Calculated properties

- CaZrO3 (R3c): r2SCAN calculated lowest direct bandgap 5.069 eV
- ScCu2GaO4 (P-3m1), +0.75% biaxial strain in the (0001) plane: HSE06 calculated lowest direct bandgap 3.539 eV
- CaO, (110) biaxial strain, ε = +2%: r2SCAN calculated lowest direct bandgap 4.503 eV [expt.: unstrained CaO (NaCl structure, Fm-3m): smallest direct gap 6.88 eV (2 K, at X)]
- Al8NP7 (P-4m2), 1.5 GPa: TPSSh calculated lowest direct bandgap 1.568 eV
- Cu2CdGeTe4 (I-42m): evGW@r2SCAN calculated lowest direct bandgap 0.374 eV
- PbBe3TeSSe2 (Cm): PBEsol calculated lowest direct bandgap 1.872 eV
- GaAl3N4 (Amm2), -1.5% biaxial strain in the (001) plane: HLE17 calculated lowest direct bandgap 3.924 eV [expt.: GaAl3N4 (alloy, P63mc): band gap 5.2 eV (film, doped, 295 K, photoluminescence)]
- Ca3SSe2 (P-3m1), 1 GPa: WC calculated lowest direct bandgap 2.819 eV